First-principles data

We ran DFT-HSE06 on Ce₂O₂Se (P3̄m1) (using the Ce₂O₂S cell parameters) and found that its largest spin moment on one atom is 0.901 μB.
We ran HISS on VTe₂ (P3̄m1) and found that its largest spin moment on one atom is 2.037 μB.
We ran PBEsol+SOC on Cu₂SnSiO₆ (Pmm2) (under +2.25% shear between [100] and [010]) (remark: not the ground state) and found that its largest spin moment on one atom is 0.600 μB and its largest orbital moment on one atom, in size is 0.064 μB.
We ran r2SCAN+rVV10 on Sr₂MnO₂Cl₂ (I4/mmm) (+1.6% axial strain along [001] at fixed cross-section) and found that its largest spin moment on one atom is 4.208 μB, its energy relative to the unstrained cell is 1.292 meV/atom and its uniaxial stress, positive in tension is 1.348 GPa.
When CuNiO2 (C2/m) (-1% biaxial strain in the (001) plane) is calculated with r2SCAN+SOC (remark: doubtful), the largest spin moment on one atom is 1.519 μB and the largest orbital moment on one atom, in size is 0.075 μB.
We ran DFT-HSE06 on MgMn₂HgTe₄ (Pm) (remark: not the ground state) and found that its largest spin moment on one atom is 4.663 μB.
We ran N12 on Mn₂CoAl (F4̄3m) (under biaxial strain of +3% in the (110) plane) (remark: doubtful) and found that its largest spin moment on one atom is 2.252 μB, its energy relative to the unstrained cell is 23.82 meV/atom and its mean in-plane stress, positive in tension is 10.89 GPa.
We ran AM05 on BaSrCrTaO₆ (F4̄3m) (pressurized to 2 GPa) (remark: not the ground state) and found that its largest spin moment on one atom is 2.570 μB.
We ran r2SCAN+rVV10 on Na₃MnH₆ (R3̄) and found that its largest spin moment on one atom is 1.676 μB.
We ran DFT-HSE06 on CrGa₂S₄ (P3̄m1) (under biaxial strain of -0.75% in the (0001) plane) and found that its largest spin moment on one atom is 3.675 μB.
We ran r2SCAN+rVV10 on Zn₅NiO₆ (C2/m) and found that its largest spin moment on one atom is 1.658 μB.
When Sr3FeCu2O6 (C2/m) (on the lattice of Ca3FeCu2O6) is calculated with DFT-HSE06, the largest spin moment on one atom is 2.687 μB.
We ran SOGGA on Ba₂OsBiO₆ (R3̄) (-0.75% strain applied along the [11̄00] axis) (remark: not the ground state) and found that its largest spin moment on one atom is 1.980 μB.
When LiCo₂GaO₄ (I4̄2m) is calculated with BLYP (remark: not the ground state), the largest spin moment on one atom is 2.534 μB.
Experimentally, La2MnNiO6 (double perovskite) has an ordered moment of 3 μB (ceramic, for Mn, neutron diffraction). When rhombohedral La2MnNiO6 (R-3) is calculated with rVV10, the largest spin moment on one atom is 2.856 μB.
As measured, VMoO5 (P4/n) has an ordered moment of 0.41 μB (for V, 2 K, neutron powder diffraction). We ran HISS on VMoO₅ (P4/n) and found that its largest spin moment on one atom is 0.783 μB.